First-principles data

According to rVV10, orthorhombic CCl2F2 (#43) has a computed smallest direct gap of 5.290 eV.

According to DD-RSH-CAM, orthorhombic Ta2MgO6 (#44) has a computed smallest direct gap of 5.766 eV. Experiment gives Ta2MgO6 (P42/mnm) an optical gap of 4.28 eV (at an unstated temperature, from the absorption edge in transmission, on a single crystal).